Calculated properties

r2SCAN gives LaPd3Au9 (C2/m, #12) a volume of 18.6 Å³/atom.
optB86b-vdW gives Ba5O4 (I4/mmm, #139) a volume of 23.7 Å³/atom.
r2SCAN gives CsIO3 (R3m, #160) a volume of 20.6 Å³/atom. As measured, it has a volume of 20.37 Å³/atom (296 K, diffraction).
r2SCAN gives Cs2BiSb (P21/c) a volume of 49.8 Å³/atom.
r2SCAN predicts that TiV2Pt (P4_2/mmc, #131) has a volume of 14.4 Å³/atom.
PBEsol predicts that Li2La2Pr4Ga (I4/mmm) has a volume of 29.0 Å³/atom.
r2SCAN gives RhSi2 (Fm-3m, #225) a volume of 15.0 Å³/atom.
r²SCAN+rVV10 gives AgCuZnAlSe4 (P3m1, #156) a volume of 22.9 Å³/atom.
r2SCAN gives Sn2BiSb4 (R-3m, #166) a volume of 29.8 Å³/atom.
r²SCAN+U gives MgAlVO4 (Imma, #74) a volume of 10.1 Å³/atom.
r2SCAN gives SiS2 (I-42d) a volume of 44.5 Å³/atom. Experimentally, SiS2 (Ibam) has a volume of 24.65 Å³/atom (diffraction).
r2SCAN gives GaAs a volume of 22.7 Å³/atom. Experiment gives GaAs (F-43m) a volume of 22.59 Å³/atom (diffraction).
r2SCAN predicts that Sr3La2O6 (C2/m) has a volume of 18.7 Å³/atom.
vdW-DF-cx gives ScTaNb4S18 (Pm, #6) a volume of 18.4 Å³/atom.
r2SCAN gives Ta2Ni4Ir (C2/m) a volume of 13.0 Å³/atom.
r2SCAN gives SiTe (R3m, #160) a volume of 25.3 Å³/atom.
r2SCAN gives LiIn3AlGeSb3 (Cm, #8) a volume of 29.2 Å³/atom.
r2SCAN gives Li7Si2B18 (Amm2, #38) a volume of 9.4 Å³/atom.
r2SCAN gives CoSi3 (P-3m1) a volume of 13.6 Å³/atom.
r2SCAN gives In2MoO6 (P321, #150) a volume of 12.2 Å³/atom.
HSE06 gives LiZnGaO3 (C222) a volume of 11.1 Å³/atom.
rev-vdW-DF2 predicts that ScInSb2B3N3Te6 (P3) has a volume of 24.5 Å³/atom.
r²SCAN+rVV10 gives (NO2)B2F7 (C2, #5) a volume of 11.8 Å³/atom.
r2SCAN gives CuAl4BSe8 (F-43m) a volume of 19.7 Å³/atom.
r²SCAN+rVV10 gives K3NaMg2Si2O8 (Pc, #7) a volume of 13.7 Å³/atom.
r²SCAN+U predicts that CuZnVO4 (Imma, #74) has a volume of 10.5 Å³/atom.
r²SCAN+rVV10 gives K2Sr6Cd7Ge39 (R3) a volume of 24.0 Å³/atom.
vdW-DF3-opt2 predicts that PdRe2O8 (Aea2, #41) has a volume of 15.5 Å³/atom.
r²SCAN+rVV10 gives Pb5Bi3 (Cmmm, #65) a volume of 30.9 Å³/atom.
r²SCAN+rVV10 gives InTe2 (P-3m1, #164) a volume of 30.2 Å³/atom.
r²SCAN+rVV10 predicts that Al2BiP (I-42d, #122) has a volume of 25.4 Å³/atom.
HSE06 gives BaSnGeSbAs (P4_2, #77) a volume of 31.7 Å³/atom.